1. B11 TiAu [P4/nmm, No. 129]: HSE06 (remark: doubtful: it includes the strain energy of another functional's geometry) formation enthalpy -0.44 eV atom⁻¹
2. NaLi3ZrSe4 [P-43m, No. 215]: PBEsol static dielectric constant κ 6.3
3. CaIn2B2O7 [R32, No. 155], at 2 gigapascals: PBEsol (remark: without LO-TO splitting) top zone-centre optical mode 1262 cm-1
4. ordered CdSn0.5Si0.5Sb2 [I-4, No. 82]: r2SCAN (remark: without LO-TO splitting) top zone-centre optical mode 322 cm-1
5. delafossite AgAlO2 [R-3m, No. 166], +0.75% isotropic strain within the (10-10) plane: PET-MAD-S 1.6 (machine-learned potential) average volume per atom 11.1 Å³ per atom; vs measured: unstrained AgAlO2 (P63/mmc): volume 11.09 Å³/atom (diffraction)
6. AgInTe2O8 [C2/m]: r2SCAN a 8.810 Å, length of lattice vector b 5.926 Å, c-axis lattice parameter 7.352 Å, ρ 5.243 g/cc, average nearest-neighbor distance ⟨d_NN⟩ 1.884 Å, lattice parameter β (conventional cell) 91.11 degrees
7. Ni2AgAl3 [Cmmm, No. 65]: r2SCAN average volume per atom 13.1 Å³ per atom
8. WNb6Pd [I4/mmm]: HSE06 c33 288.0 GPa, c44 65.08 GPa, Poisson's ratio (Hill) 0.352, longitudinal acoustic velocity (polycrystalline average) 5.381 km/s, v_t (polycrystal) 2.574 km/s, elastic-constant Debye temperature T_D 334.1 K
9. TiCu5 [Cmmm]: SevenNet-l3i5 (machine-learned potential) lowest ω_opt(Γ) (< 0 if imaginary) 134.6 cm-1
10. ordered BeZn1.5Cd0.5SeSTe [P1, No. 1]: r2SCAN effective mass of electrons 0.18 m_0
11. monoclinic ZrO2, at 15 gigapascals: PBEsol average volume per atom 10.6 Å³ per atom; vs measured: ZrO2 (P21/c) at ambient pressure: volume 11.72 Å³/atom (diffraction)
12. ordered Mg0.25Zn0.75O [P-43m, No. 215], at 8 gigapascals: PBEsol average volume per atom 11.2 Å³ per atom